Computed values

PBEsol run on Ta₅Nb₃N₆ (C2/m) finished: volume per atom = 12 Å3/atom
r²SCAN run on Ca₃LaRh₄Sn₈ (Cm), pressure: 2 GPa finished: volume per atom = 22 Å3/atom
r²SCAN+rVV10 run on La₃Ni₂Ge₂ (Immm) finished: volume per atom = 23 Å3/atom
HSE06 run on La3NbO7 (Cmcm), +1.6% uniaxial strain along [010] finished: volume per atom = 15 Å3/atom [observed: unstrained La3NbO7 (Cmcm): volume 15.01 Å³/atom (diffraction)]